Computed values

- ZnGeN2 (space group Pmc21): DFT-HSE06 theoretical band gap 2.75 eV; vs expt.: ZnGeN2 (Pna21): band gap 3.2 eV (powder, diffuse reflectance at room temperature)
- Al$_2$Ti$_3$O (space group P4$_1$32, No. 213): DFT-r2SCAN density 4.35 g/cm³, energy above competing phases -48 meV/atom, cohesive energy 5.30 eV/atom, states at Fermi level 0.37 per eV per atom
- BaPbTiNbO6 (space group F-43m), (100) surface: DFT-r2SCAN surface energy 1.00 J/m²
- Sc3Os3Ge2B (space group P-62m), (10-10) surface: DFT-r2SCAN work function 4.04 eV
- Be$_2$Sr$_4$GeSi$_3$O$_{14}$ (space group Cm, No. 8): DFT-HSE06 theoretical least direct gap 6.52 eV
- CaC$_6$ (space group R$\bar{3}$m, No. 166): DFT-r2SCAN volume 10.3 Å³ per atom
- TaZr$_6$Ba$_6$TlO$_{21}$ (space group R$\bar{3}$, No. 148): DFT-r2SCAN shear modulus 100 GPa, Young's modulus 250 GPa
- Ga$_4$Co$_5$Fe (space group P4/mmm, No. 123): DFT-r2SCAN ratio of the second-greatest to the greatest of the three principal plasma energies 1, share of sunlight that a flat surface absorbs 46 %, transmittance of daylight through a film 10 nm thick 22 %, plasmonic quality −ε1/ε2 at 555 nm 0.00, reflectance at 555 nm 52 %, contrast of the reflectance between polarisations at 555 nm 0 points
- ZnB2S4 (space group I-4, tetragonal): DFT-HSE06 theoretical band gap 3.71 eV
- Nb$_4$HfN (space group I4/mmm, No. 139): DFT-r2SCAN volume 16.3 Å³ per atom
- 1T-tantalum disulfide: vdW-DF3-opt2 volume 19.0 Å³ per atom; vs expt.: TaS2 (Fmm2): volume 35.06 Å³/atom (diffraction)
- Ru3OsSi4 (space group R3): DFT-r2SCAN theoretical band gap 0.34 eV
- In$_2$CdSiTe$_4$(110) surface (space group I$\bar{4}$2m, No. 121): DFT-r2SCAN ionization energy 4.41 eV
- Cd2Ge2AsP3 (space group C2), start: r²SCAN, carriers: holes: G0W0 from r²SCAN hole mass by G0W0, in the lightest direction 0.18 mₑ, hole mass by G0W0, in the heaviest direction 0.50 mₑ, assured density-of-states mass of the holes by G0W0 0.31 mₑ, complexity factor of the holes by G0W0 1.0, assured complexity factor of the holes by G0W0 1.0
- NiAs-type beryllium selenide: HSE06 with spin-orbit coupling inversion energy by HSE06 (negative if inverted) 3.27 eV, band gap by HSE06 with spin-orbit coupling 1.03 eV, topological band gap by HSE06 0.00 eV
- Ga$_3$InN$_4$ (space group I$\bar{4}$2m, No. 121), temperature: 300, mass of: In, mass: 69.7: Boltzmann equation in the hybrid HSE06, with In's mass set to 69.7 share of the lattice thermal conductivity that is tunnelling between modes at 300 K by the Boltzmann equation in HSE06, with one element's mass changed 0.00 %, share of the heat-carrying phonons' scattering that is by four-phonon collisions at 300 K by the Boltzmann equation in HSE06, with one element's mass changed 5.0 %, free path beyond which half of the heat is carried at 300 K by the Boltzmann equation in HSE06, with one element's mass changed 245.6 nm, lattice thermal conductivity along a at 300 K by the Boltzmann equation in HSE06, with one element's mass changed 131.34 W/(m K), lattice thermal conductivity along b at 300 K by the Boltzmann equation in HSE06, with one element's mass changed 131.34 W/(m K), lattice thermal conductivity along c at 300 K by the Boltzmann equation in HSE06, with one element's mass changed 123.86 W/(m K)